compound	symmetry	system	functional	remark	result	experimental value
Rb₃FeO₄	I4/mmm	-	MACE-MPA-0 (machine-learned potential)	-	second-order elastic constant C44 10.90 GPa; Poisson's ratio (Hill) 0.254; isotropic aggregate V_P 3.587 km s⁻¹; speed of sound (shear waves, polycrystal) 2.060 km s⁻¹; Debye characteristic temperature from elastic data 249.0 K	-
Ga4Al3P3Sb4	R3m	-	PBEsol	-	atomic volume 25 Å^3/atom	-
Mn5Co	Amm2	-	r2SCAN	-	DOS near E_F (about ±0.2 eV) 1.207 states/eV per atom	-
LaRu₂CP	Cmcm	-	SevenNet-0 (machine-learned potential)	without LO-TO splitting	highest phonon wavenumber at q = 0 (without LO–TO splitting) 669 cm^-1	-
hexagonal MnNiSi	-	at 3 GPa	MACE-MPA-0 (machine-learned potential)	-	atomic volume 11 Å^3/atom	-
Ca₃In₂Ge₄	C2/m	-	PBEsol	-	E_form -0.5 eV atom⁻¹	-
Pb₂SnS₂Te	P3m1	-	PBEsol	-	E_form -0.4 eV atom⁻¹	-
BaS	Pm-3m	at 3 GPa	PBEsol+D3(BJ)	-	atomic volume 25 Å^3/atom	BaS (Fm-3m) at ambient pressure: volume 32.58 Å³/atom (diffraction)
GaScO₃	R3m	-	PBEsol	-	atomic volume 12 Å^3/atom	-
MgZnPt₃Si	R3m	-	HSE06	-	atomic volume 16 Å^3/atom	-
antimony selenobromide	P3m1	-	TM	-	E_onset (α = 10 μm⁻¹) 1.952 eV; 589 nm reflectivity 36.92 %; real refractive index (589 nm) 4.006; optical extinction coefficient at a wavelength of 589 nm 0.584; real refractive index (193 nm) 0.879; optical extinction coefficient at a wavelength of 193 nm 1.918	-
Mo₄AuGeC₂	P6̄m2	-1.6% uniaxial strain parallel to [112̄0]	LDA	-	DOS near E_F (about ±0.2 eV) 0.571 states/eV per atom	-
NiAs-type magnesium telluride	-	-	TASK	-	m_e* 0.32 m0	-
Zn₂CrS₄	I4̄2m	-	r2SCAN+rVV10	-	directional harmonic mean hole mass ⟨1/m_h*⟩⁻¹ 1.348 m0; maximum spin magnetic moment on a single atom 2.103 μ_B	-
UAl3	Pm-3m	-	PBEsol	-	speed of sound (shear waves, polycrystal) 3.158 km s⁻¹; Debye characteristic temperature from elastic data 390.0 K	Debye temperature 378 K (calorimetric, compacted powder, from low-temperature T^3 term, adiabatic calorimetry)
La₂Ni₄CuSi₃	P4̄m2	(110) plane strained biaxially by -1.5%, remaining dimensions unchanged	LDA	-	DOS near E_F (about ±0.2 eV) 0.687 states/eV per atom	-